Simulation summary

Formula & Symmetry & Case & Method & Remark & Result & experiment \\
\hline
MoPtS4 & P-3m1 & +1% axial strain in the [0001] direction & PBE+D3(BJ) & - & unit cell dimension a 3.236 Å; lattice parameter c 23.36 Å; D_calc 6.574 g/cc; average nearest-neighbor distance 2.419 Å; shortest Pt nearest-neighbour distance 2.398 Å; maximum distance from Pt to its first-shell neighbors 2.460 Å & - \\
NbVW2 & P2/m & - & DFT (PBE) & - & unit cell dimension a 2.756 Å; cell parameter along the b axis 4.467 Å; lattice parameter c 5.242 Å; D_calc 13.35 g/cc; average nearest-neighbor distance 2.717 Å; conventional-cell β 99.75 deg & - \\
PbSnSeTe & P4/mmm & - & DFT (PBE) & - & unit cell dimension a 4.480 Å; lattice parameter c 6.303 Å; D_calc 6.989 g/cc; average nearest-neighbor distance 3.151 Å & - \\
K3LiVO4 & C2/c & - & PBE+U & - & unit cell dimension a 10.79 Å; cell parameter along the b axis 9.613 Å; lattice parameter c 6.015 Å; conventional-cell β 104.5 deg & - \\
FePtPdNi & P2/m & - & DFT (PBEsol) & - & unit cell dimension a 4.510 Å; cell parameter along the b axis 2.687 Å; lattice parameter c 4.525 Å; D_calc 13.19 g/cc; average nearest-neighbor distance 2.625 Å; conventional-cell β 107.2 deg & - \\
CaH2GeO4 & I-42d & pressure: 6 GPa & r2SCAN meta-GGA & - & unit cell dimension a 6.983 Å; lattice parameter c 6.356 Å; D_calc 3.830 g/cc; average nearest-neighbor distance 1.415 Å & - \\
LiF & Fm-3m & - & r2SCAN meta-GGA & - & unit cell dimension a 3.979 Å; D_calc 2.735 g/cc; average nearest-neighbor distance 1.989 Å; shortest Li nearest-neighbour distance 1.989 Å; maximum distance from Li to its first-shell neighbors 1.989 Å & a = 4.02 Å (X-ray diffraction), density 2.64 g/cm³ (single crystal, 295.4 K) \\
GeSb2Se2Te2 & - & sheet & rVV10 & - & unit cell dimension a 4.186 Å; cell parameter along the b axis 7.231 Å; average nearest-neighbor distance 2.862 Å; geometric thickness (center to center of the outermost atoms) 11.39 Å & - \\
SnGe2Si & Cm & - & DFT (PBE) & - & unit cell dimension a 13.84 Å; cell parameter along the b axis 4.180 Å; lattice parameter c 7.247 Å; D_calc 4.698 g/cc; average nearest-neighbor distance 2.505 Å; conventional-cell β 99.95 deg & - \\
In2SeS & P3m1 & pressure: 6 GPa & PBE+D3(BJ) & - & unit cell dimension a 3.812 Å; lattice parameter c 15.40 Å; D_calc 5.839 g/cc; average nearest-neighbor distance 2.543 Å; shortest S nearest-neighbour distance 2.494 Å; maximum distance from S to its first-shell neighbors 2.494 Å & - \\
Ta2NbAsO10 & Pm & pressure: 15 GPa & DFT (PBE) & - & unit cell dimension a 3.807 Å; cell parameter along the b axis 3.697 Å; lattice parameter c 12.56 Å; D_calc 6.479 g/cc; average nearest-neighbor distance 1.834 Å; shortest Nb nearest-neighbour distance 1.808 Å & - \\
sinoite (Si2N2O) & - & - & DFT (PBE) & - & unit cell dimension a 8.998 Å; cell parameter along the b axis 5.560 Å; lattice parameter c 4.909 Å; D_calc 2.709 g/cc; average nearest-neighbor distance 1.685 Å & a = 8.843, b = 5.473, c = 4.835 Å (diffraction, on the paper's own axes), density 2.84 g/cm³ (sinoite, calculated from X-ray cell) \\
Hf2ZrTiO8 & C222 & - & r2SCAN meta-GGA & - & unit cell dimension a 5.566 Å; cell parameter along the b axis 10.34 Å; lattice parameter c 5.575 Å; D_calc 6.460 g/cc; average nearest-neighbor distance 2.005 Å; shortest Ti nearest-neighbour distance 1.957 Å & - \\
MoReSe4 & P-6m2 & - & PBE+D3(BJ) & - & unit cell dimension a 3.265 Å; lattice parameter c 12.63 Å; D_calc 8.518 g/cc; average nearest-neighbor distance 2.527 Å & - \\
Ba3Cr2Si4O14 & C2 & - & PBE+U & - & unit cell dimension a 14.77 Å; cell parameter along the b axis 7.982 Å; lattice parameter c 5.340 Å; conventional-cell β 91.50 deg & - \\
Heusler MnFe2Al & - & - & DFT (PBEsol) & not the ground state & unit cell dimension a 5.601 Å; D_calc 7.320 g/cc; average nearest-neighbor distance 2.425 Å; shortest Mn nearest-neighbour distance 2.425 Å; maximum distance from Mn to its first-shell neighbors 2.425 Å & a = 5.84 Å (polycrystal, 295 K, X-ray diffraction) \\